Cu2ZnSiSe4 [Pmn21] was studied in MACE-MPA-0 (machine-learned potential), where its volume equals 21.9 Å^3/atom.
Within HSE06 hybrid DFT, Ca6SbP5 [P31m] is found to have a volume of 25.6 Å^3/atom.
Within HSE06 hybrid DFT, Ti3Si5Ge [C2] (-1.5% uniaxial strain along [100]) is found to have a volume of 14.0 Å^3/atom.
Within DFT (PBEsol), Li10SiP2Se12 [P42mc] (-0.5% uniaxial strain along [100]) is found to have a volume of 21.6 Å^3/atom.
CsRb3P2I10 [Pmm2] was studied in DFT-LDA, where its volume equals 41.4 Å^3/atom.
PbCdSe2 [I-42d] was studied in HSE06 hybrid DFT, where its volume equals 34.2 Å^3/atom.
Hf4RuRh [P4/mmm] was studied in DFT (PBEsol), where its volume equals 17.9 Å^3/atom.
VCuAl [P4/nmm] (-0.5% biaxial strain in the (100) plane) was studied in r2SCAN meta-GGA, where its volume equals 13.2 Å^3/atom.
Within MACE-MPA-0 (machine-learned potential), CsBaP [P4/nmm] is found to have a volume of 42.3 Å^3/atom.
Within r2SCAN+D3(BJ), Al4Te4BrClI2 [P1] is found to have a volume of 35.3 Å^3/atom.
Ru2Nb2C3 [C2/m] (+1% biaxial strain in the (010) plane) was studied in PET-OMat-S (machine-learned potential), where its volume equals 12.3 Å^3/atom.
Within r2SCAN+D4, CaZn [Pnma] is found to have a volume of 26.0 Å^3/atom.
Within r2SCAN meta-GGA, LaLuTa2N4O2 [Fmm2] is found to have a volume of 12.6 Å^3/atom.
Within r2SCAN+SOC, AuZnGa2 [Cmcm] is found to have a volume of 17.3 Å^3/atom.
Within r2SCAN meta-GGA, Pb5Sn2Se7 [Immm] (Immm order with 48% unlike pairs) is found to have a volume of 28.9 Å^3/atom.
Within HSE06 hybrid DFT, HfZrZn12In2 [I4/mmm] is found to have a volume of 17.2 Å^3/atom.
Within SCAN+rVV10, Zn2WMoN4 [P-6m2] is found to have a volume of 9.7 Å^3/atom.
Within PET-MAD-S 1.6 (machine-learned potential), In2GaAs3 [Immm] is found to have a volume of 21.6 Å^3/atom.
Within r2SCAN+D3(BJ), NbSe2 [C2/m] (remark: doubtful: the cell's symmetry or starting geometry may have kept it from a lower structure) is found to have a volume of 21.8 Å^3/atom. When NbSe2 (P-6m2) is measured, the volume is 22.24 Å³/atom (diffraction).
MnCo2Ga3 [P4/mmm] was studied in MACE-MPA-0 (machine-learned potential), where its volume equals 12.6 Å^3/atom.
FePd2Pt5 [I4/mmm] (at 1.5 GPa) was studied in DFT (PBEsol), where its volume equals 14.4 Å^3/atom.
Zr5Ga2C3 [R-3m] was studied in PET-MAD-S 1.6 (machine-learned potential), where its volume equals 16.2 Å^3/atom.
Within HSE06 hybrid DFT, Be2AlGaSi2As6 [P1] is found to have a volume of 20.1 Å^3/atom.
TaRu2Al5 [I4/mmm] (at 6 GPa) was studied in PET-OMAD-S (machine-learned potential), where its volume equals 14.2 Å^3/atom.
PdPt3In4 [Im-3m] (+0.75% uniaxial strain along [110]) was studied in CHGNet 0.3.0 (machine-learned potential), where its volume equals 18.1 Å^3/atom.
Within PET-OMAD-S (machine-learned potential), Al3Ga3S6TeSe2 [Cm] (+3% biaxial strain in the (001) plane) is found to have a volume of 23.8 Å^3/atom.
Within TM, Pb2Mg3SnS6 [P3m1] is found to have a volume of 21.3 Å^3/atom.
Rh4Cu2In2BC [I4/mmm] was studied in r2SCAN meta-GGA, where its volume equals 13.4 Å^3/atom.
YZr2Rh4Zn [R-3m] was studied in r2SCAN meta-GGA, where its volume equals 17.1 Å^3/atom.
SrNiCuSi [P63mc] (+1.6% uniaxial strain along [11-20]) was studied in MACE-MPA-0 (machine-learned potential), where its volume equals 19.6 Å^3/atom.
Sn3ZnN2 [P63/mmc] was studied in r2SCAN meta-GGA, where its volume equals 16.7 Å^3/atom.
NiAl2 [Fm-3m] was studied in DFT (PBEsol), where its volume equals 14.9 Å^3/atom.